First-principles data

CaPS3 (space group R-3), 2D sheet, 1L; LDA; electron affinity: 4.3 eV
Sr3Ta4O12 (space group Im-3), neutral O self-interstitial (O(i)), 38-atom cell, chemical potentials of the pure elements; r²SCAN; formation energy: -2.3 eV
MgLi2SiSe4 (space group I-42m); HSE; volume: 23 Å³/atom
PdIn (space group C2/m); HSE (remark: doubtful: it includes the strain energy of another functional's geometry); formation energy: -0.7 eV/atom; vs experiment: PdIn (Pm-3m): formation enthalpy -122.8 kJ/mol (powder, 320 K, liquid-tin solution calorimetry)
NbW2MoS8 (space group Pmm2), neutral antisite S on the W sublattice (SW) (site 1 of 2), 24-atom host supercell; GFN1-xTB (tight binding); density of states within about 0.4 eV of the Fermi level: 0.454 states/eV per atom
CsAuTeSe2 (space group C2/c); PBEsol+D3 (remark: doubtful: it includes the strain energy of another functional's geometry); formation energy: -0.4 eV/atom
CoPdCuSn (space group P3m1), (11-20) surface, 7.8 Å film; MACE-MPA-0 (machine-learned potential); surface energy: 0.1 J/m2
Sc4TiN5 (space group I4/mmm); HSE (remark: doubtful: it includes the strain energy of another functional's geometry); formation energy: -2.0 eV/atom
ordered WS0.5Te1.5 (space group Pmn2_1), neutral W vacancy (VW) (next to 3 S and 3 Te), 24-atom host supercell; HSE; calculated widest gap near the Fermi level: 0.344 eV; calculated gap between filled and empty levels: 0.344 eV
Sr2CaIn2As4 (space group C2/m); LAK (remark: doubtful: it includes the strain energy of another functional's geometry); formation energy: -0.9 eV/atom
ZrNiGe (space group P63mc), (10-10) surface, 3.5 Å film; r²SCAN; surface energy: 2.2 J/m2
ordered Ta0.5Nb0.5C (space group R3m); r²SCAN+SOC (remark: doubtful: it includes the strain energy of another functional's geometry); formation energy: -0.7 eV/atom